Calculated properties

compound & symmetry & system & experimental value & functional & result \\
\hline
MnAsO4 & #109 & - & - & r2SCAN & enthalpy of formation -1.58 eV/atom \\
Li7O2N & #160 & - & - & HSE06 & volume per atom 9.1 Å³/atom \\
RbKNb2O6 & #123 & no spin & - & r²SCANh & enthalpy of formation -2.72 eV/atom \\
AlB2-type CrB2 & - & no spin & CrB2 (P6/mmm): band gap 0 eV (a metal, no gap) & r2SCAN & calculated energy band gap 0.00 eV \\
Ag3MnO4 & #218 & - & - & PBE & volume per atom 14.5 Å³/atom \\
CuPO3 & #155 & - & - & PBE & net magnetization 0.00 μB per atom \\
Sc3PtN & #123 & - & - & r2SCAN & volume per atom 16.3 Å³/atom \\
Sr2CuFeO3S & #129 & - & - & r2SCAN & net magnetization 0.00 μB per atom \\
RbMn2TcN4 & #121 & - & - & r²SCAN+rVV10 & enthalpy of formation -0.26 eV/atom \\
BaCu2Sn2 & #129 & - & - & r2SCAN & net magnetization 0.00 μB per atom \\
NaV7O8 & Fm-3m & - & - & r2SCAN & volume per atom 9.9 Å³/atom \\
AlAsO3 & #62 & - & - & r²SCAN+D4 & crystal density 5.10 g/cm³; ΔE vs. competing phases 227 meV atom⁻¹ \\
SrTa2O6 & #123 & - & SrTa2O6 (orthorhombic, Pnma): band gap 4.4 eV & HSE06 & calculated smallest direct band-gap energy E_g,dir 4.25 eV; crystal density 7.39 g/cm³; ΔE vs. competing phases 22 meV atom⁻¹ \\
AgMnF6 & #2 & - & - & PBE & site magnetic moment (max.) 2.20 μB; magnetisation μ_0M 0.21 T; energy by which FM order is favored over the best competing order 27 meV per magnetic atom \\
AgCoS2 & #166 & - & - & r²SCAN+rVV10 & crystal density 5.66 g/cm³; ΔE vs. competing phases -29 meV atom⁻¹; energy of cohesion 3.99 eV/atom \\
RbW3O8 & P-3m1 & - & - & r2SCAN & enthalpy of formation -2.15 eV/atom \\
La2Y3Pt2In4 & Pbam & - & - & r2SCAN & volume per atom 26.0 Å³/atom \\
YZrRh2 & Fm-3m & - & - & r2SCAN & enthalpy of formation -0.80 eV/atom \\
FeI3 & C2/m & - & - & r²SCAN+U+rVV10 & enthalpy of formation -0.21 eV/atom \\
CrRe3B2 & #65 & - & - & r2SCAN & volume per atom 11.1 Å³/atom \\
CaRu2O6 & #162 & - & - & r2SCAN & net magnetization 0.00 μB per atom \\
AgHgSbTe3 & #9 & - & - & HSE06 & calculated smallest direct band-gap energy E_g,dir 1.09 eV \\
MnPa2O6 & C2/c & - & - & r²SCAN+U & crystal density 8.97 g/cm³ \\
TlMgBr3 & #62 & - & - & HSE06 & calculated smallest direct band-gap energy E_g,dir 4.07 eV \\
Y3Ni & #62 & - & - & PBE & B_0 51 GPa \\
RbAgP & #194 & - & - & r²SCAN+rVV10 & volume per atom 27.2 Å³/atom \\
Ti2Nb2Sn & #166 & - & - & r2SCAN & volume per atom 18.2 Å³/atom \\
Pt2CdBi & #187 & - & - & r2SCAN & net magnetization 0.00 μB per atom \\
K2PdClF3 & #38 & - & - & r²SCAN+rVV10 & net magnetization 0.00 μB per atom \\
Rb2AgIrBr6 & #225 & - & - & r²SCAN+rVV10 & enthalpy of formation -1.02 eV/atom \\
beta-CrO(OH) & #31 & - & Cr2O3(H2O) (phase not stated): formation enthalpy -358 kcal/mol (298 K) & PBEsol & enthalpy of formation -1.68 eV/atom \\
cubic perovskite EuNbO3 & - & - & - & r2SCAN & enthalpy of formation -3.05 eV/atom \\